With mBEEF, we obtain for cubic NiCo3 in Pm-3m (at 8 GPa) (remark: doubtful: the cells may be in different spin or electronic states, so their differences needn't come from the stated change) a net spin moment of 1.55 Bohr magnetons per atom.
Calculations on Al2GaN2As in I4mm with PBEsol (remark: doubtful: the result may have an error that comes from the set-up or the analysis) yield a reflectance (589 nm) of 19.98 %, an optical constant n at 589 nm of 1.702 and an imaginary refractive index (589 nm) of 1.099.
Calculations on trigonal ordered Mg0.2Hg0.8S in P3m1 with r2SCAN (remark: doubtful) yield a ΔH_f of -0.48 eV per atom.
With r2SCAN, we obtain for cubic IrAg2Br6 in Fm-3m (constrained to the K2IrBr6 lattice) a DOS within ~0.2 eV of E_F of 0.808 states/eV per atom.
With r2SCAN+D3(BJ), we obtain for monoclinic Pt2Ta2HfS10 in C2/m (under biaxial strain of +4.5% in the (001) plane) an a of 13.63 Å, a cell parameter along the b axis of 3.636 Å, a c of 12.67 Å, a ρ of 6.647 g cm⁻³, an average nearest-neighbor distance ⟨d_NN⟩ of 2.416 Å and a shortest Pt nearest-neighbour distance of 2.370 Å.
Measurements on ZnBe2BaB2O6F2 (P-3) find a = 4.6, c = 7.704 Å (293 K, X-ray diffraction). With HSE06, we obtain for trigonal ZnBe2BaB2O6F2 in P-3 an a of 4.597 Å, a c of 7.786 Å, a ρ of 4.386 g cm⁻³ and an average nearest-neighbor distance ⟨d_NN⟩ of 1.595 Å.
With TASK, we obtain for cubic cadmium(II) oxide in Fm-3m a 50th-percentile optical transition energy of 7.642 eV.
With PBEsol, we obtain for trigonal PtMn3Fe2 in P-3m1 (under biaxial strain of -3.6% in the (0001) plane) a cell volume per atom of 11.5 A^3/atom.